Computed values

NiGe2 (space group Cmce, #64) by PBEsol -> volume 14.7 Å³ per atom
ordered NbSe0.5S1.5 (space group Pm, #6) by r²SCAN+rVV10 -> volume 20.5 Å³ per atom
HgRa2P2 (space group Ibam, #72) by r²SCAN+rVV10 -> volume 32.8 Å³ per atom
Ga3Nb2Ti3 (space group P63/mcm, #193) by r2SCAN -> volume 16.9 Å³ per atom
TlCuBeSe2 (space group Cmme) by r2SCAN -> volume 20.8 Å³ per atom
CuRa2O2I (space group R-3m, #166) by r²SCAN+rVV10 -> volume 29.6 Å³ per atom
AgNaRb2H4 (space group I-4, #82) by r2SCAN -> volume 19.2 Å³ per atom
LiBr·H2O (space group Amm2) by r2SCAN -> volume 15.0 Å³ per atom; vs measured: LiH2BrO (Cmcm): volume = 12.80 Å³/atom (diffraction)
HgRb2O2 (space group I4/mmm, #139) by r2SCAN -> volume 24.4 Å³ per atom; vs measured: volume = 24.39 Å³/atom (diffraction)
MnNiPbO6 (space group P312, #149) by r²SCAN+U -> volume 10.5 Å³ per atom
PbO2H2 (space group P21/m, #11) by r²SCAN+rVV10 -> volume 11.7 Å³ per atom
PaDyO4 (space group R-3m, #166) by r2SCAN -> volume 13.0 Å³ per atom
HgCuCl3 (space group C2221, #20) by r²SCAN+rVV10 -> volume 24.4 Å³ per atom
GaBa (space group Cmcm, #63) by r²SCAN+rVV10 -> volume 34.1 Å³ per atom
Ca4S3F2 (space group R-3m, #166) by r2SCAN -> volume 19.9 Å³ per atom
MgBa2Si2 (space group Cmcm, #63) by r2SCAN -> volume 29.9 Å³ per atom
PtBa (space group Cmcm, #63) by r2SCAN -> volume 29.6 Å³ per atom; vs measured: PtBa (P63/mmc): volume = 30.01 Å³/atom (293 K, diffraction)
Sn2VNb4Si (space group I4/mcm, #140) by r2SCAN -> volume 17.6 Å³ per atom
BiZrH (space group P-6m2, #187) by r²SCAN+rVV10 -> volume 17.2 Å³ per atom
Al2GaCu2 (space group P-3m1, #164) by r2SCAN -> volume 14.6 Å³ per atom
ZnSrCl4 (space group I41/a, #88) by r2SCAN -> volume 25.4 Å³ per atom
CdP2H6Br2 (space group Cmcm, #63) by r²SCAN+D4 -> volume 17.5 Å³ per atom
Cu7Sc2Ba (space group R-3m, #166) by r2SCAN -> volume 19.2 Å³ per atom
Pb2EuAs2 (space group P-3m1, #164) by r²SCAN+rVV10 -> volume 29.8 Å³ per atom